- AlB5P6 (Amm2): PBE+D3(BJ) lattice parameter along the a axis 6.824 Å, unit-cell parameter b 3.283 Å, lattice parameter c 17.51 Å, calculated density 2.260 g/cc, average distance from each atom to its closest neighbor 1.884 Å
- ordered In0.2Ga0.4Al0.4N (R3m): DFT (r2SCAN) lattice parameter along the a axis 3.210 Å, lattice parameter c 39.72 Å, calculated density 5.317 g/cc, average distance from each atom to its closest neighbor 1.931 Å, min. Al–1NN distance 1.855 Å, distance from aluminum to the furthest atom in its first coordination sphere 1.948 Å
- cobalt platinum silicide (CoPtSi2) (Pm), P = 12 GPa: DFT (PBEsol) lattice parameter along the a axis 5.180 Å, unit-cell parameter b 3.325 Å, lattice parameter c 11.56 Å, calculated density 10.35 g/cc, average distance from each atom to its closest neighbor 2.272 Å, min. Pt–1NN distance 2.363 Å
- strontium cobalt silicide (SrCo6Si6) (Ibam): DFT (PBE) lattice parameter along the a axis 7.481 Å, unit-cell parameter b 7.760 Å, lattice parameter c 11.64 Å
- ordered Si0.25Ge0.75 (P-4m2): DFT (PBEsol) lattice parameter along the a axis 3.977 Å, lattice parameter c 5.609 Å, calculated density 4.604 g/cc, average distance from each atom to its closest neighbor 2.424 Å, min. Ge–1NN distance 2.415 Å, distance from germanium to the furthest atom in its first coordination sphere 2.452 Å
- GeMoSi (I4mm): DFT (PBEsol) lattice parameter along the a axis 3.246 Å, lattice parameter c 8.013 Å, calculated density 7.737 g/cc, average distance from each atom to its closest neighbor 2.619 Å, min. Mo–1NN distance 2.623 Å, distance from molybdenum to the furthest atom in its first coordination sphere 2.737 Å
- 6H-CSi, (0001) in-plane biaxial strain of +2%: DFT (PBEsol) lattice parameter along the a axis 3.142 Å, lattice parameter c 15.05 Å, calculated density 3.104 g/cc, average distance from each atom to its closest neighbor 1.895 Å, min. C–1NN distance 1.893 Å, distance from carbon to the furthest atom in its first coordination sphere 1.917 Å [lab value: unstrained CSi (α (6H), P63mc): density = 3.2 g/cm³; unstrained CSi (α, hexagonal, P63mc): a = 3.08, c = 15.11 Å (300 K)]
- PtNiSi2 (Pmn21), -1.5% uniaxial strain along [010]: DFT (PBEsol) lattice parameter along the a axis 3.524 Å, unit-cell parameter b 5.260 Å, lattice parameter c 5.771 Å, calculated density 9.621 g/cc, average distance from each atom to its closest neighbor 2.344 Å, min. Ni–1NN distance 2.352 Å
- intermetallic MnAu2 (I4/mmm), P = 5 GPa: DFT (PBE) lattice parameter along the a axis 3.352 Å, lattice parameter c 8.693 Å, calculated density 15.26 g/cc, average distance from each atom to its closest neighbor 2.750 Å, min. Mn–1NN distance 2.750 Å, distance from manganese to the furthest atom in its first coordination sphere 2.952 Å [lab value: MnAu2 (body-centred tetragonal, I4/mmm) at ambient pressure: density = 15.33 g/cm³ (powder, Debye-Scherrer X-ray diffraction); MnAu2 (I4/mmm) at ambient pressure: a = 3.37 Å]
- hafnium tungsten selenide (HfWSe5) (I4mm), P = 3 GPa: DFT (PBE) lattice parameter along the a axis 6.863 Å, lattice parameter c 11.10 Å, calculated density 4.810 g/cc, average distance from each atom to its closest neighbor 2.380 Å, min. W–1NN distance 2.293 Å, distance from tungsten to the furthest atom in its first coordination sphere 2.412 Å
- molybdenum chromium boride (MoCrB4) (P6/mmm), +0.75% [1-100] uniaxial strain: DFT (PBE) lattice parameter along the a axis 3.038 Å, lattice parameter c 6.288 Å, calculated density 6.345 g/cc, average distance from each atom to its closest neighbor 1.948 Å, min. Cr–1NN distance 2.293 Å, distance from chromium to the furthest atom in its first coordination sphere 2.302 Å
- Li2AgAuPd2O4 (Pmm2), +1% biaxial strain in the (100) plane: DFT (PBE) lattice parameter along the a axis 2.988 Å, unit-cell parameter b 4.487 Å, lattice parameter c 19.44 Å, calculated density 7.588 g/cc, average distance from each atom to its closest neighbor 2.072 Å, min. Ag–1NN distance 2.265 Å
- Bi2GdIO4 (P4/mmm), P = 6 GPa: DFT (PBEsol) lattice parameter along the a axis 3.867 Å, lattice parameter c 9.046 Å, calculated density 9.404 g/cc, average distance from each atom to its closest neighbor 2.389 Å, min. Gd–1NN distance 2.372 Å, distance from gadolinium to the furthest atom in its first coordination sphere 2.372 Å [lab value: Bi2GdIO4 (P4/mmm) at ambient pressure: a = 3.926, c = 9.578 Å (powder, diffraction)]
- Ge4Si (I-4m2): DFT (r2SCAN) lattice parameter along the a axis 3.976 Å, lattice parameter c 28.10 Å, calculated density 4.765 g/cc, average distance from each atom to its closest neighbor 2.430 Å
- Al2O3 (Pna21): DFT (r2SCAN) lattice parameter along the a axis 4.833 Å, unit-cell parameter b 8.307 Å, lattice parameter c 8.932 Å, calculated density 3.777 g/cc, average distance from each atom to its closest neighbor 1.797 Å, min. Al–1NN distance 1.741 Å [lab value: a = 4.844, b = 8.33, c = 8.955 Å (diffraction, on the paper's own axes), density = 3.72 g/cm³ (κ)]
- palladium nickel germanide (PdNiGe2) (P21/m), (010) in-plane biaxial strain of -1.5%: DFT (PBEsol) lattice parameter along the a axis 5.438 Å, unit-cell parameter b 3.582 Å, lattice parameter c 5.898 Å, calculated density 8.973 g/cc, average distance from each atom to its closest neighbor 2.380 Å, min. Ge–1NN distance 2.318 Å